DFT results

Within HSE06+D3, rock-salt barium selenide is found to have a transverse optical phonon frequency at the Γ point of 117 cm^-1. In the lab, BaSe (Fm-3m) shows a zone-centre TO phonon of 100 cm⁻¹. the La-Al compound LaAl (Cmcm) was studied in HSE06+D3, where its unit cell dimension a equals 9.289 angstrom, its length of lattice vector b equals 7.627 angstrom and its unit cell dimension c equals 5.622 angstrom. Within B3LYP, SmScO3 (Pnma) is found to have a clamped-ion dielectric permittivity ε(∞) of 4.19. AlB2-type vanadium diboride was studied in PBE0, where its cell volume per atom equals 7.6 Å^3/atom. As measured, it has a volume of 7.82 Å³/atom (diffraction). Within vdW-DF-cx, pyrochlore-type lanthanum zirconate is found to have a unit cell dimension a of 10.762 angstrom. In the lab, it shows a = 10.774 Å (pyrochlore, powder XRD). Within PBEsol, Gd-211 (Gd211) is found to have a unit cell dimension a of 12.187 angstrom, a length of lattice vector b of 5.676 angstrom and a unit cell dimension c of 7.177 angstrom. In experiments on BaGd2CuO5 (Pnma), a = 12.321, b = 5.724, c = 7.226 Å (diffraction, on the paper's own axes). C15 ZrCr2 (Fd-3m) was studied in rVV10, where its formation energy from the elements equals -0.04 eV atom⁻¹. LaV2Al20 (Fd-3m) was studied in PBEsol, where its formation energy from the elements equals -0.21 eV atom⁻¹.